Simulation summary

crystal & space group & case & theory & remark & computed band gap [eV] & experiment \\
\hline
HfSSe & R3m & [1$\bar{1}$00] axis strained uniaxially by -1.2% & r2SCAN+D3(BJ) & - & 0.54 & - \\
ordered Sn$_{0.125}$Si$_{0.875}$ & P$\bar{4}$m2 & keeping the GeSi$_7$ lattice & GFN1-xTB (tight binding) & doubtful: the gap is so narrow that the bands may be crossed or inverted & 0.12 & - \\
WSeTe & P3m1 & - & DFT (LDA) & - & 0.62 & - \\
CuGaBr4 & C2/m & - & DFT-HSE06 & - & 1.66 & - \\
LaGa2 & P6/mmm & on the lattice of LaCu2 & MS2 & - & 0.00 & - \\
BiScBa$_2$O$_6$ & P4/mmm & - & PBE0 & doubtful: the step to a band edge, which was taken from another method's bands, may not hold here & 0.55 & - \\
Cd$_2$Sb$_2$Te$_5$ & P$\bar{3}$m1 & +2.25% [11$\bar{2}$0] uniaxial strain, lateral dimensions fixed & DFT-HSE06 & doubtful: the step to a band edge, which was taken from another method's bands, may not hold here & 0.00 & - \\
HfSe2 & - & sheet & DFT (LDA) & - & 0.32 & - \\
monoclinic zinc tungstate & - & - & GLLB-SC & - & 4.70 & - \\
WSi$_2$C$_3$ & P3m1 & - & rev-vdW-DF2 & - & 0.00 & - \\
MgS2 & R-3m & +3% shear strain between [0001] and [1-100] & HSE06@PBE & - & 2.07 & - \\
InHgO$_2$ & P4mm & - & r2SCAN+D4 & - & 0.00 & - \\
anatase-type tin dioxide & - & -1.2% equibiaxial strain in (001) & GW (G0W0 from PBE) & - & 3.24 & unstrained SnO2 (P42/mnm): band gap = 3.5 eV (approximate) \\
gamma-Si3N4 & Fd-3m & - & PBE+D4 & - & 3.47 & band gap = 5.05 eV \\
wurtzite copper(I) chloride & - & [1$\bar{1}$00] axis strained uniaxially by +1% & DFT-PBE & - & 0.54 & unstrained CuCl (F-43m): band gap = 3.4 eV \\
ordered RbBr$_{0.5}$I$_{0.5}$ & P4/mmm & - & DFT-PBE & - & 3.26 & - \\